Computed values

compound, space group, system, theory, remark, result, expt.
Al₂O₄V, "Imma, #74", -, r²SCAN, -, magnetic moment per atom 0.00 μB per atom, -
ScV7O19, R-3, -, DD-r²SCANH, -, calculated band gap E_g 6.24 eV, -
Cu₂ZnSiS₄ (copper zinc silicon sulfide), "Pmn2₁, #31", -, r²SCAN, -, volume 17.9 A^3/atom, "volume 18.26 Å³/atom (296 K, diffraction)"
Ba₂O₆TeZn, "R3̄m, #166", -, r²SCAN+rVV10, -, volume 13.9 A^3/atom, -
MgRhSi, "Pnma, #62", -, r²SCAN, -, K_0 138 GPa, -
Au₂C₂Hf₃ (0001), "R3̄m, #166", -, r²SCAN, "on (0001), O next to Au, H to Au and Hf", final-state energy for H₂O dissociation onto adjacent sites (r2SCAN) 0.61 eV, -
Al₃Co₄Zn (3 2 1), "Im3̄m, #229", spin-unpolarized, r²SCAN, -, γ_surf 2.80 J m-2, -
CaCd₂Te₄Zn, "I4̄, #82", -, HSE06+D3, -, volume 34.0 A^3/atom, -